Simulation summary

1. CaCl2·4H2O in P21/c: r2SCAN+rVV10 volume 12.1 Å³/atom; vs experiment: volume = 13.04 Å³/atom (diffraction)
2. Hf12InAl3 in P4/mmm: r²SCAN volume 20.5 Å³/atom
3. Co2 Pt1 Sc4 Zn1 in R-3m: r²SCAN volume 16.9 Å³/atom
4. Cd1 Cl2 O2 in C2/m: r2SCAN+rVV10 volume 21.4 Å³/atom